DFT results

We ran G0W0 with spin-orbit coupling on monoclinic BiAsO₃ in P2₁/c, #14 and found that its theoretical band gap is 3.86 eV.
We ran QSGW on orthorhombic Mg₂AsN₃ in Cmc2₁, #36 and found that its theoretical band gap is 5.60 eV.
When tetragonal Ca₂YMg₂Ge₂O₈(AsO₄) in I4₁/acd, #142 is calculated with hybrid DFT (HSE06), the theoretical band gap is 5.00 eV.
We ran hybrid DFT (HSE06) on monoclinic Y₂Al₂C₃ in C2/m, #12 and found that its theoretical band gap is 0.23 eV.
We ran DD-RSH-CAM with spin-orbit coupling on tetragonal CsRbBa₂Zr₂Nb₂O₁₂ in P4̄m2, #115 and found that its theoretical band gap is 4.57 eV.
We ran DFT (r2SCAN) on orthorhombic Hf₂AuC in Pmmn, #59 and found that its theoretical band gap is 0.00 eV.
When cubic ZrOsIrAl in F4̄3m, #216 is calculated with DFT (r2SCAN), the theoretical band gap is 0.56 eV.
Experimentally, Ba2BiTaO6 (R-3) has a band gap of 3.2 eV (film, 40 nm, optical absorption). When rhombohedral double perovskite Ba₂BiTaO₆ is calculated with hybrid DFT (HSE06), the theoretical band gap is 3.61 eV.
We ran hybrid DFT (HSE06) on trigonal lutetium oxyselenide in P3̄m1, #164 and found that its theoretical band gap is 3.06 eV.
We ran DFT (r2SCAN) on orthorhombic TlGaO₂ in Ima2, #46 and found that its theoretical band gap is 2.76 eV.
We ran DD-r2SCANH with spin-orbit coupling on BaSnAs2 in C2/c and found that its theoretical band gap is 1.35 eV.
We ran DFT (r2SCAN) on rhombohedral Mg₃Al₂O₆ in R3̄m, #166 and found that its theoretical band gap is 2.89 eV.
When rhombohedral Ag₃InF₆ in R3, #146 is calculated with DD-RSH-CAM with spin-orbit coupling, the theoretical band gap is 5.08 eV.
We ran QSGW on orthorhombic Rb₂MgSiTe₂Se₂ in Fmm2, #42 and found that its theoretical band gap is 3.90 eV.
When Rb2Zn2SbAs in Pmmn is calculated with hybrid DFT (HSE06), the theoretical band gap is 0.97 eV.
When trigonal AgZn₂ScO₄ in P3̄m1, #164 is calculated with hybrid DFT (HSE06), the theoretical band gap is 2.79 eV.
We ran r2SCANh on triclinic La₈Ta₆WSiO₃₂ in P1, #1 and found that its theoretical band gap is 4.31 eV.
We ran DFT (r2SCAN) on α-sodium ferrite and found that its theoretical band gap is 1.47 eV.
When YSiTe3 in P21/c is calculated with r2SCAN+rVV10, the theoretical band gap is 1.50 eV.
Experimentally, Al2S3 (α, P61) has a band gap of 4.1 eV (300 K). We ran hybrid DFT (HSE06) on α-aluminum sulfide (without spin polarization) and found that its theoretical band gap is 3.99 eV.
We ran hybrid DFT (HSE06) on SrLaInSeS3 in Pnma and found that its theoretical band gap is 2.42 eV.
When monoclinic Tl₃CdBr₂Cl₃ in C2/m, #12 is calculated with DD-r2SCANH with spin-orbit coupling, the theoretical band gap is 3.32 eV.
We ran DFT (r2SCAN) on rhombohedral KZr₂N₃ in R3m, #160 and found that its theoretical band gap is 1.73 eV.
We ran hybrid DFT (HSE06) on triclinic Y₃CuO₆ in P1̄, #2 and found that its theoretical band gap is 2.26 eV.
Measurements on CaO (rocksalt, Fm-3m) find a band gap of 6.9 eV. When hexagonal calcium oxide in P6₃/mmc, #194 is calculated with hybrid DFT (HSE06), the theoretical band gap is 5.15 eV.
We ran hybrid DFT (HSE06) on Zr4Zn2N in Fd-3m and found that its theoretical band gap is 0.00 eV.
We ran r2SCAN0 on triclinic Al₈OsW₁₁O₄₈ in P1, #1 and found that its theoretical band gap is 3.67 eV.
When monoclinic Li₂Ca₆Mg₃ZrS₁₂ in C2/m, #12 is calculated with DD-RSH-CAM with spin-orbit coupling, the theoretical band gap is 3.42 eV.
We ran G0W0 with spin-orbit coupling on Na8Au2Te5Cl30 in P-1 and found that its theoretical band gap is 3.61 eV.
We ran DFT (r2SCAN) on cubic MnFeNiSi in F4̄3m, #216 and found that its theoretical band gap is 0.00 eV.
When CaScGaO4 in Pnma is calculated with hybrid DFT (HSE06), the theoretical band gap is 5.27 eV.
In the lab, Ag2S (α, P21/c) shows a band gap of 0.9 eV (bulk, approximate value). When Ag2S in P212121 is calculated with hybrid DFT (HSE06), the theoretical band gap is 0.92 eV.